1. Bi2O2Te, (101) film, about 8 Å thick (on the ordered crystal's own axes), with As for the outermost Bi: r2SCAN+D3(BJ) electron affinity 4.59 eV
2. (001)-oriented rocksalt NaBr surface, 8.9-Å-thick slab: HSE06@PBE electron affinity 1.80 eV [measured: NaBr (Fm-3m): electron affinity 0.4 eV (experimental parameter quoted from the review by Poole et al.)]
3. 1T-HfSe2 [P-3m1], sheet, 2 layers: PBE electron affinity 5.00 eV
4. stishovite (SiO2) [P42/mnm], (001) face, 4.0-Å-thick slab: PBEsol electron affinity 5.36 eV [measured: SiO2 (amorphous): electron affinity 0.9 eV (298 K)]
5. (010)-oriented Al3InP2Sb2 surface [Cm], 4.2-Å-thick slab: PBE electron affinity 3.66 eV
6. YBi2SbS6 [Cm], sheet, 1-layer: PBE+rVV10L (remark: doubtful) electron affinity 4.83 eV
7. (11-20)-oriented Ga2PSb surface [P3m1], 4.1-Å-thick slab: PBE electron affinity 3.77 eV
8. ScAlN2 [R-3m], (11-20) surface, 6.1 Å film: WC electron affinity 2.49 eV
9. CdCl2 [R-3m], sheet, 3-layer: SCAN electron affinity 4.06 eV
10. Ga3PAs2 [P63mc], (10-10) surface, 3.4 Å film: PBE electron affinity 3.44 eV
11. 2H-LiNbS2 [P63/mmc], (11-20) surface, 6.7 Å film: PBEsol electron affinity 3.93 eV
12. ilmenite-type MgSnO3 [R-3], (0001) surface, 18.6 Å film: PBE electron affinity 2.83 eV
13. (11-20)-oriented Ge5Si surface [P3m1], slab thickness 4.0 Å, H-passivated: PBEsol electron affinity 3.12 eV
14. PbSnO2, sheet: r²SCAN (remark: doubtful) electron affinity 1.54 eV
15. (100)-oriented AlGaN2 surface [P-4m2], 4.7-Å-thick slab: PBE0 electron affinity 3.11 eV
16. Cd2SSe [P3m1], (11-20) surface, 8.6 Å film: PBE electron affinity 4.29 eV